Computed values

ordered Cs0.5Rb0.5H (space group P4/mmm); DFT (PBE); bulk modulus B: 10 GPa
BiPTe2 (space group P3m1), on the lattice of BiAsTe2; PBE+D3(BJ); bulk modulus B: 35 GPa
Li7Mo (space group Fm-3m); PET-OMat-S (machine-learned potential); bulk modulus B: 22 GPa
Na3LiBr4 (space group P-43m); MACE-MPA-0 (machine-learned potential); bulk modulus B: 15 GPa
ordered Sc0.875In0.125N (space group C2/m); PET-OMat-S (machine-learned potential); bulk modulus B: 189 GPa
HgTe (space group F-43m); DFT (r2SCAN); bulk modulus B: 40 GPa [lab value: bulk modulus 47.5 GPa (zincblende, low-temperature limit)]
Al8CrW (space group C2/m); PET-OMat-S (machine-learned potential); bulk modulus B: 112 GPa
GeSi7C8 (space group P3m1); DFT (PBE); bulk modulus B: 208 GPa
CrFeNiPt (space group P4mm); PET-OMat-S (machine-learned potential); bulk modulus B: 189 GPa
ZrMoNi6 (space group Pmm2); SevenNet-l3i5 (machine-learned potential); bulk modulus B: 188 GPa
In4Te2SeS (space group Pm); MACE-MPA-0 (machine-learned potential); bulk modulus B: 16 GPa
K2Ag2SeTe (space group P4mm); PET-OMat-S (machine-learned potential); bulk modulus B: 24 GPa
Ti3NbAl2C2 (space group P-3m1), P-3m1 order with 17% unlike pairs; SevenNet-l3i5 (machine-learned potential); bulk modulus B: 145 GPa
ordered Hg0.375Zn0.625Se (space group P3m1); Stillinger-Weber (force field); bulk modulus B: 61 GPa
Zr2S3Se (space group P3m1); PET-OMat-S+D3(BJ) (machine-learned potential); bulk modulus B: 40 GPa
ordered Ga0.8Al0.2P (space group I-4m2); PET-MAD-S 1.6 (machine-learned potential); bulk modulus B: 79 GPa
CsCl-type RuSi; DFT (r2SCAN); bulk modulus B: 283 GPa
AuBr6Cs2In (space group P4/mmm); PET-OMAD-S (machine-learned potential); bulk modulus B: 30 GPa
Fe4Ni (space group R-3m); MACE-MPA-0 (machine-learned potential); bulk modulus B: 170 GPa [lab value: Fe0.8Ni0.2 (alloy, ε (hcp), P63/mmc): bulk modulus 171.8 GPa (high-pressure phase, extrapolated to zero pressure, diamond-anvil XRD)]
CaGa2Se4 (space group I-4); DFT (LDA); bulk modulus B: 33 GPa
AlO4ScZn (space group Imma); MACE-MPA-0+D3(BJ) (machine-learned potential); bulk modulus B: 181 GPa
CdPb2Se3 (space group P-3m1); DFT (PBE); bulk modulus B: 51 GPa
ordered Ta0.5Nb0.5N (space group Imm2); MACE-MPA-0 (machine-learned potential); bulk modulus B: 407 GPa
cubic NZr; DFT (PBEsol); bulk modulus B: 270 GPa [lab value: bulk modulus 249 GPa (cubic rocksalt)]
ordered Ga0.5Al0.5P (space group P3m1); DFT (PBEsol); bulk modulus B: 86 GPa
BiNaO6Sn2 (space group C2/m); MACE-MPA-0 (machine-learned potential); bulk modulus B: 48 GPa
ordered Ga0.25Al0.75 (space group Cmmm); PET-OMat-S (machine-learned potential); bulk modulus B: 65 GPa
L12 AuCu3 (space group Pm-3m), on the lattice of Co3Au; AM05; bulk modulus B: 224 GPa [lab value: unstrained AuCu3 (Pm-3m): bulk modulus 152 GPa]
C3NbTa2 (space group C2/m), C2/m order; PET-OMat-S (machine-learned potential); bulk modulus B: 306 GPa
ordered GaP0.5As0.5 (space group P3m1); PET-OMat-S (machine-learned potential); bulk modulus B: 66 GPa
B1 AlP; optB88-vdW; bulk modulus B: 97 GPa [lab value: AlP (F-43m): bulk modulus 95 GPa]
Al2In2PSb3 (space group P3m1); PET-OMAD-S (machine-learned potential); bulk modulus B: 51 GPa